Crystal	Symmetry	Functional	Remark	Formation energy [eV/atom]	measured
MgIn2Sc3Cu6	Immm	PET-OMat-S (machine-learned potential)	-	-0.29	-
barium iron gold nitride Ba2FeAuN	P4/mmm	r2SCAN+rVV10	-	-0.55	-
Pt-Al compound PtAl	P3m1	rSCAN	-	-0.60	PtAl (P213): formation enthalpy -199.9 kJ/mol, or -1.036 eV/atom (quoted from the de Boer and Pretorius compilations)
ordered V2In0.5Ga0.5C	P-6m2	BEEF-vdW	-	-0.43	-
cesium thallium lead chloride CsTlPb2Cl6	R3	PET-MAD-S 1.6 (machine-learned potential)	-	-1.55	-
Zr-Ta-Ru-In compound Zr2TaRu6In3	Cmmm	mBEEF	doubtful: it includes the strain energy of another functional's geometry	-0.44	-
lanthanum silver cadmium antimonide LaAgCdSb2	P3m1	PET-OMat-S (machine-learned potential)	-	-0.53	-
ordered Sr2MgSb1.5As0.5	Cm	WC	-	-1.06	-
Sb2B3P4As	R3m	PET-MAD-S 1.6 (machine-learned potential)	-	0.09	-
KLi2As	R3m	PET-OMat-S+D3(BJ) (machine-learned potential)	-	-0.58	-
Ca3SeC3	P-6m2	DFT (PBEsol)	-	-0.60	-
strontium tantalum nitride SrTaN2	R-3m	DFT (PBEsol)	-	-1.19	-
ZrSSe	P6_3mc	MS-PBEl	doubtful: it includes the strain energy of another functional's geometry	-1.47	-
copper tantalum selenide Cu3TaSe4	P-43m	PET-OMAD-S (machine-learned potential)	-	-0.30	-
CuAu2In	P4/mmm	DFT (PBEsol)	-	-0.09	-
TiTaWAl	Pmmm	PET-MAD-S 1.6 (machine-learned potential)	-	-0.15	-